First-principles data

PtCd5 (P-6m2) was studied in GGA-PBEsol (remark: doubtful), where its electron-phonon coupling constant λ equals 0.578.
Within r²SCAN, the magnesium cadmium palladium silicide MgCdPd3Si (R3m) (under uniaxial strain of +1.6% in the [1-100] direction, other dimensions fixed) is found to have a mean distance to the nearest neighbour of 2.572 Å, a shortest distance from Si to its first shell of neighbours of 2.454 Å and a longest distance from Si to its first shell of neighbours of 2.467 Å.
the potassium scandium hydride K2ScH5 (P4/mmm) (cell parameters taken from K2AlH5) was studied in r²SCAN, where its computed band gap equals 2.32 eV.
Within LAK, Ge (P-62m) is found to have a volume of 20.0 Å³/atom. Experimentally, Ge (Fd-3m) has a volume of 22.64 Å³/atom (298 K, diffraction).
ordered In0.5Al0.5P0.5As0.5 (P3m1) (-1.5% [1-100] uniaxial strain) was studied in PBEsol on HSE06 bands + SOC, where its electron mobility at 300 K (mean over directions) equals 371.6 cm²/(V s), its electron mobility at 300 K (across the stress, on average) equals 420.9 cm²/(V s), its hole mobility at 300 K (mean over directions) equals 239.4 cm²/(V s), its hole mobility at 300 K (along the stress) equals 460.5 cm²/(V s) and its hole mobility at 300 K (across the stress, on average) equals 128.8 cm²/(V s).
Within HSE, CsKRb2Mg4P4 (I4mm) is found to have an electron effective mass of 0.21 m_e.
Within rVV10, Ge2N4Zr (R3m) (remark: doubtful: it includes the strain energy of another functional's geometry) is found to have a formation energy of -0.30 eV/atom.
Within GGA-PBEsol, the lithium zirconium sulfide Li4ZrS4 (I-42m) is found to have a volume of 21.5 Å³/atom.